At the DFT (PBEsol) level, SrPbTi2O6 (P4/mmm) (on the lattice of SrCaTi2O6) shows an elastic stiffness coefficient c33 of 383.4 GPa, an elastic stiffness coefficient c44 of 112.3 GPa, an isotropic Poisson ratio (VRH) of 0.268, a polycrystalline longitudinal sound velocity of 7.290 km/s, a transverse sound velocity vt of the polycrystalline aggregate of 4.103 km/s and an elastic-constant Debye temperature TD of 601.1 K.
At the DFT (PBE) level, ZrVN2 (P-6m2) shows an elastic stiffness coefficient c33 of 560.2 GPa, an elastic stiffness coefficient c44 of 104.9 GPa, a free-carrier plasma energy averaged over all directions of 3.538 eV, an ωp (basal plane) of 3.574 eV, a c-axis unscreened plasma energy of 3.464 eV and a ρ × λ (directional average) of 12.76 10⁻¹⁶ Ω m².
When ZnS (P63mc) is measured, the C33 is 140.8 GPa, the C44 is 28.6 GPa and the Poisson's ratio is 0.31 (single crystal). When ZnS (phase not stated) is measured, the longitudinal speed of sound is 5.47 km/s. When ZnS (sphalerite, F-43m) is measured, the transverse speed of sound is 2.56 km/s and the Debye temperature is 310 K. According to DFT (PBE), wurtzite zinc sulfide has an elastic stiffness coefficient c33 of 131.3 GPa, an elastic stiffness coefficient c44 of 27.47 GPa, an isotropic Poisson ratio (VRH) of 0.293, a polycrystalline longitudinal sound velocity of 5.263 km/s, a transverse sound velocity vt of the polycrystalline aggregate of 2.846 km/s and an elastic-constant Debye temperature TD of 347.6 K.
Measurements on CdSe (P63mc) find a C33 of 83.6 GPa (hexagonal), a C44 of 13.2 GPa, a Poisson's ratio of 0.37, a longitudinal speed of sound of 3.68 km/s (polycrystal, 295 K, ultrasonic pulse-echo), a transverse speed of sound of 1.54 km/s (300 K) and a Debye temperature of 182 K. According to revPBE+D3, wurtzite cadmium selenide has an elastic stiffness coefficient c33 of 72.54 GPa, an elastic stiffness coefficient c44 of 10.02 GPa, an isotropic Poisson ratio (VRH) of 0.402, a polycrystalline longitudinal sound velocity of 3.388 km/s, a transverse sound velocity vt of the polycrystalline aggregate of 1.373 km/s and an elastic-constant Debye temperature TD of 152.4 K.
At the PBE+D3(BJ) level, SiSSe (P3m1) (cell parameters taken from GeSSe) shows an elastic stiffness coefficient c33 of 24.46 GPa and an elastic stiffness coefficient c44 of 13.29 GPa.
In experiments on SiO2 (P3221), the C33 is 107.2 GPa (quartz, single crystal, 293 K), the C44 is 57.94 GPa (quartz, single crystal, constant electric field), the Poisson's ratio is 0.077 (quartz), the longitudinal speed of sound is 5970 m/s, or 5.97 km/s (quartz, mean over crystal orientations), the transverse speed of sound is 4.09 km/s (295 K, Voigt-Reuss-Hill average of measured elastic constants) and the Debye temperature is 572 K (α, calorimetric, from low-temperature specific heat). According to r2SCAN meta-GGA, α-quartz SiO2 (P3221) has an elastic stiffness coefficient c33 of 106.5 GPa, an elastic stiffness coefficient c44 of 58.86 GPa, an isotropic Poisson ratio (VRH) of 0.084, a polycrystalline longitudinal sound velocity of 6.048 km/s, a transverse sound velocity vt of the polycrystalline aggregate of 4.077 km/s and an elastic-constant Debye temperature TD of 569.1 K.
At the DFT-LDA level, α-magnesium chloride shows an elastic stiffness coefficient c33 of 25.30 GPa, an elastic stiffness coefficient c44 of 5.66 GPa and an isotropic Poisson ratio (VRH) of 0.266.
At the DFT (PBE) level, Mg2PI (P3m1) shows an elastic stiffness coefficient c33 of 89.61 GPa, an elastic stiffness coefficient c44 of 7.37 GPa and an isotropic Poisson ratio (VRH) of 0.315.
Measurements on SiC (P63mc) find a transverse speed of sound of 7.64 km/s (ceramic, pressureless sintered Enhanced Hexoloy, residual porosity, density 3.156 g/cm3, ultrasonic). Measurements on SiC (phase not stated) find a Poisson's ratio of 0.19 (bulk value) and a Knoop hardness of 2600 kgf/mm² (298 K). Measurements on SiC (α, P63mc) find a longitudinal speed of sound of 12.06 km/s (ceramic, 1% voids, 3.177 g/cm3). According to GFN1-xTB (tight binding), silicon carbide (SiC) (P3m1) has an elastic stiffness coefficient c33 of 451.9 GPa, an elastic stiffness coefficient c44 of 115.4 GPa, an isotropic Poisson ratio (VRH) of 0.228, a theoretical Vickers hardness (Hv, empirical model) of 20.43 GPa, a polycrystalline longitudinal sound velocity of 11.42 km/s and a transverse sound velocity vt of the polycrystalline aggregate of 6.775 km/s.
At the DFT (PBE) level, GeSi2 (I-4m2) shows an elastic stiffness coefficient c33 of 138.2 GPa, an elastic stiffness coefficient c44 of 70.24 GPa, an isotropic Poisson ratio (VRH) of 0.202, a theoretical Vickers hardness (Hv, empirical model) of 8.870 GPa, a polycrystalline longitudinal sound velocity of 6.884 km/s and a transverse sound velocity vt of the polycrystalline aggregate of 4.208 km/s.
According to DFT (PBEsol), ThSbSe (P4/nmm) (cell parameters taken from ThSbTe) has an elastic stiffness coefficient c33 of 98.75 GPa, an elastic stiffness coefficient c44 of 29.57 GPa, an isotropic Poisson ratio (VRH) of 0.271, a polycrystalline longitudinal sound velocity of 3.290 km/s, a transverse sound velocity vt of the polycrystalline aggregate of 1.845 km/s and an elastic-constant Debye temperature TD of 199.3 K.
At the DFT-LDA level, Ga3NAs2 (P3m1) shows an elastic stiffness coefficient c33 of 191.7 GPa and an elastic stiffness coefficient c44 of 42.09 GPa.
At the r2SCAN meta-GGA level, MgCd2Te3 (P63mc) shows an elastic stiffness coefficient c33 of 67.74 GPa, an elastic stiffness coefficient c44 of 11.50 GPa, an isotropic Poisson ratio (VRH) of 0.346, a polycrystalline longitudinal sound velocity of 3.385 km/s, a transverse sound velocity vt of the polycrystalline aggregate of 1.641 km/s and an elastic-constant Debye temperature TD of 168.2 K.
According to DFT (PBEsol), MoSiC2 (P63mc) has an elastic stiffness coefficient c33 of 454.6 GPa and an elastic stiffness coefficient c44 of 76.32 GPa.
At the vdW-DF2 level, PbTiCl6 (R3) shows an elastic stiffness coefficient c33 of 34.30 GPa, an elastic stiffness coefficient c44 of 11.40 GPa and an isotropic Poisson ratio (VRH) of 0.359.
According to r2SCAN+D3(BJ), ScSbSe2Te (R3m) has an elastic stiffness coefficient c33 of 55.84 GPa, an elastic stiffness coefficient c44 of 20.45 GPa and an isotropic Poisson ratio (VRH) of 0.235.